Computed values

DFT-r2SCAN run on Nb6TaAl in Cmmm finished: electron-phonon coupling strength λ = 1.154, electron mean free path λ (300 K) = 1.976 nm
DFT-PBEsol run on HgSnS in P3m1 finished: cell volume per atom = 25 Å³/atom
SCAN run on VPdPt2 in P4/mmm (remark: doubtful: it includes the strain energy of another functional's geometry) finished: ΔH_mix relative to VPt3 (Pm-3m) and VPd3 (Pm-3m) = -28.80 meV atom⁻¹
DFT-HSE06 run on CuCrSe2 in R3m finished: highest spin magnetic moment among all atomic sites = 3.146 μ_B
DFT-HSE06 run on Ti2Ir3Al in P4/mmm finished: cell volume per atom = 14 Å³/atom
DFT-r2SCAN run on SrCaSi in F-43m finished: cell volume per atom = 34 Å³/atom; vs measured: SrCaSi (Pnma): volume = 30.63 Å³/atom (diffraction)
TM run on SrBe2P2 in I4/mmm finished: calculated minimum direct band gap = 0.741 eV
DFT-r2SCAN run on In6Al2P5As3 in Cm finished: formation energy from the elements = -0.4 eV atom⁻¹
DFT-HSE06 run on Ga2AlBN4 in P3m1 (remark: without LO-TO splitting) finished: highest Γ-point phonon frequency = 1135 cm⁻¹
TPSS run on Pb2MgSnTe4 in P4mm (remark: doubtful: it includes the strain energy of another functional's geometry) finished: formation energy from the elements = -0.5 eV atom⁻¹
DFT-r2SCAN run on Co3Ag2Ru3 in P3m1 (remark: not the ground state; without LO-TO splitting) finished: highest Γ-point phonon frequency = 287 cm⁻¹
DFT-PBEsol run on MnFe2Rh in I4/mmm (remark: doubtful) finished: min. optical phonon freq. at Γ (imag. as negative) = 178.8 cm⁻¹
DFT-PBEsol run on fluorite-type PtGa2, -1% uniaxial strain along [001] finished: basal-plane ρλ = 7.932 10⁻¹⁶ Ω m², ρλ figure of merit for c-axis transport = 8.376 10⁻¹⁶ Ω m², E_strained − E_unstrained = 0.250 meV atom⁻¹, uniaxial stress (+ tensile, − compressive) = -0.475 GPa
DFT-r2SCAN run on GaAs, +2.25% shear strain between [110] and [001] finished: min. optical phonon freq. at Γ (imag. as negative) = 263.1 cm⁻¹
AM05 run on PdIn2 in P4/mmm finished: average DOS within approximately ±0.2 eV of the Fermi level = 0.380 states/eV per atom, average band velocity magnitude at EF = 9.774 10⁵ m/s, arithmetic mean of the Voigt and Reuss shear moduli = 22.52 GPa, modulus of elasticity (Hill average) = 61.71 GPa, elastic stiffness coefficient c11 = 96.35 GPa, elastic stiffness coefficient c12 = 52.73 GPa
DFT-r2SCAN run on α′-CoFe finished: magnetic moment = 2.4 μB/atom; vs measured: saturation moment per atom = 2.5 μB (0 K)
DFT-PBEsol run on LaHgSi in P63/mmc finished: average DOS within approximately ±0.2 eV of the Fermi level = 0.675 states/eV per atom, arithmetic mean of the Voigt and Reuss shear moduli = 51.31 GPa, modulus of elasticity (Hill average) = 127.5 GPa, elastic stiffness coefficient c11 = 171.9 GPa, elastic stiffness coefficient c12 = 62.02 GPa, elastic stiffness coefficient c13 = 48.58 GPa
rigid-ion Morse (force field) run on titanite-type CaGe2O5 in C2/c, -3% uniaxial strain along [010], other dimensions held finished: E_strained − E_unstrained = 10.38 meV atom⁻¹, uniaxial stress (+ tensile, − compressive) = -9.566 GPa
DFT (LDA) run on ordered In0.5Al0.5P in P-4m2, +3% biaxial strain in the (100) plane, other dimensions held finished: E_strained − E_unstrained = 22.35 meV atom⁻¹, mean biaxial stress (tension positive) = 5.024 GPa
MACE-MPA-0 (machine-learned potential) run on Ag2VPO6 in C2/m, +1% biaxial strain in the (010) plane finished: E_strained − E_unstrained = 0.758 meV atom⁻¹, mean biaxial stress (tension positive) = 0.902 GPa
DFT-PBEsol run on Sc2S in P63/mmc finished: ρλ figure of merit for c-axis transport = 9.114 10⁻¹⁶ Ω m²
DFT-PBEsol run on MgHf3N4 in Pm-3m finished: lattice parameter a = 4.466 angstrom, D_calc = 11.48 g/cm³, mean nearest-neighbour (NN) spacing = 2.233 angstrom
DFT-r2SCAN run on GaAl2P2As in P3m1, +2.25% biaxial strain in the (0001) plane, other dimensions held finished: mean nearest-neighbour (NN) spacing = 2.404 angstrom, shortest As–X distance (X in the first shell) = 2.457 angstrom, longest As–X distance (X = first-shell neighbor) = 2.471 angstrom
DFT-r2SCAN run on HfZr5C3N3 in P3m1 finished: room-temperature resistivity = 35 μΩ·cm